GAM predicts that Ge substituting for P in KZnP (P63/mmc) (1 in 8) (remark: doubtful: the moment doesn't fit the electron count, so bands are partly filled on this k-mesh) has a net magnetic moment of the simulation cell (spin only) of 0.556 Bohr magnetons and a largest on-site spin moment of 0.124 Bohr magnetons.
PBEsol gives the (001) surface of Ni8Al (I4/mmm) (3.5 Å film) a mean nearest-neighbor separation of 2.375 Å, a separation of the film's two opposite outermost atomic planes of 1.934 Å and a closest atom–atom distance of 2.362 Å.
HSE06 gives the (100) surface plane of monoclinic Mg₂Ir₃Zn₆ (No. 12) (8.6 Å thin film) a calculated Eg of 0.0 eV.
PET-OMAD-S (machine-learned potential) gives the (110) surface of Mg2Zn3Ga4 (Fmmm) (8.8 Å film) (remark: doubtful: the cells may differ in a second way, such as a distortion that only some of them made, so their differences needn't come from the stated change) a surface formation energy of 0.7 J/m^2.
PBEsol predicts that a C atom occupying a B lattice site (C_B) in orthorhombic TiCuB (No. 63) (1 in every 10 substituted) has a D(E) averaged from about 0.4 eV below to about 0.4 eV above EF of 0.295 states/eV per atom.
PBEsol gives Au substituting for Co (site 1 of 3) in Hf2Co5B4 (Fmmm) (1 in 15) an energy of substitution of 2.8 eV.
PET-OMat-S (machine-learned potential) predicts that Ir substituting for Co in Sc3CoAl5 (Amm2) (1 in 4) has an energy of substitution of -1.2 eV.
PBEsol gives cubic Mn₄Co₈Zn₃In (No. 221) a density of 9.095 g/cc, a mean nearest-neighbor separation of 2.420 Å, a lattice parameter a of 5.677 Å, an average distance d_avg from Zn to the 8 nearest atoms of 2.434 Å and an average distance d_avg from In to the 8 nearest atoms of 2.535 Å.
LC-ωPBE gives Si substituting for Bi in Mg2BiPO6 (Cmcm) (1 in 4) a calculated largest spacing between adjacent energy levels near the Fermi level of 8.262 eV, a calculated HOMO-LUMO gap of 8.262 eV, a net magnetic moment of the simulation cell (spin only) of 1 Bohr magnetons and a largest on-site spin moment of 0.185 Bohr magnetons.
r2SCAN+D3(BJ) predicts that triclinic Pt₄Cu₅Ge (No. 2) has a D(E) averaged from about 0.4 eV below to about 0.4 eV above EF of 0.314 states/eV per atom.
mBEEF gives a neutral I-on-Na antisite in NaIn2GaI4 (P2/m) (32-atom cell, from the pure elements) (remark: doubtful: it includes the strain energy of another functional's geometry) a defect formation energy of 3.8 eV.
r2SCAN+D3(BJ) gives monoclinic BiSb₃As₄Se₄ (No. 8) an average distance d_avg from Bi to the 5 nearest atoms of 2.879 Å and an average distance d_avg from Sb to the 5 nearest atoms of 2.857 Å.
PBEsol predicts that a (001) film of TiNiCu₂ (~10 Å thick ({001} of the parent tetragonal lattice)) has a calculated Eg of 0.0 eV.
PET-OMat-S (machine-learned potential) predicts that neutral antisite Ti on the Al sublattice (Ti_Al) (next to 8 Mn and 6 Ti) in trigonal Ti₂Mn₄Al₃ (No. 164) (36-site supercell, all Δμ = 0 relative to the elemental phases) has a defect formation energy of 0.3 eV.
PBEsol gives hexagonal Ca₂RhIn₃ (No. 194) an elastic tensor component C33 of 135.7 GPa, an elastic tensor component C44 of 44.36 GPa, a Poisson's ratio (Voigt–Reuss–Hill average) of 0.265, a speed of sound (longitudinal, polycrystalline) of 4.256 km s⁻¹, a polycrystalline transverse sound velocity of 2.407 km s⁻¹ and a Debye characteristic temperature from elastic data of 281.5 K.
PET-MAD-S 1.6 (machine-learned potential) predicts that As substituting for Sn in stannite Cu2CdSnS4 (I-42m) (1 in 4) has an energy of substitution of 1.6 eV.
SevenNet-l3i5 (machine-learned potential) gives hexagonal NbB₂ a volume of 9 A^3/atom.
LDA predicts that the (100) surface plane of monoclinic ordered SrS₀.₈Se₀.₂ (No. 12) (6.1 Å thin film) (remark: doubtful: it includes the strain energy of another functional's geometry) has a surface formation energy of 1.3 J/m^2.
WC predicts that Bi substituting for Te (next to 3 Hf) in a sheet of Hf2TiSe2Te4 (1 in 12) has a work function Φ of 5.1 eV.
r2SCAN gives monoclinic Na₅HCl₄ (No. 12) (remark: doubtful) a direction-averaged hole mass mh (harmonic mean) of 4.664 m_0.
SOGGA predicts that Nb4CuNiAl6 (P2/m) has a D(E) averaged from about 0.4 eV below to about 0.4 eV above EF of 0.517 states/eV per atom.
r2SCAN+SOC gives the (100) surface plane of tetragonal SrCu₂As₂ (No. 129) (10.6 Å thin film) a calculated Eg of 0.0 eV. In experiments on bulk SrCu2As2 (I4/mmm), the band gap is 0 eV (metallic, no gap).
r2SCAN+D3(BJ) gives the (010) surface plane of monoclinic Fr₂Zn₂Te₃ (No. 12) (4.5 Å thin film) (remark: doubtful: the cells may differ in a second way, such as a distortion that only some of them made, so their differences needn't come from the stated change) a CBM depth below vacuum of 1.9 eV.
B1WC predicts that a Ru atom occupying an Al lattice site (Ru_Al) in delafossite CuAlO₂ (No. 166) (1 in every 7 substituted) has a calculated largest spacing between adjacent energy levels near the Fermi level of 1.810 eV, a calculated HOMO-LUMO gap of 1.810 eV, a net magnetic moment of the simulation cell (spin only) of 1 Bohr magnetons and a largest on-site spin moment of 0.841 Bohr magnetons.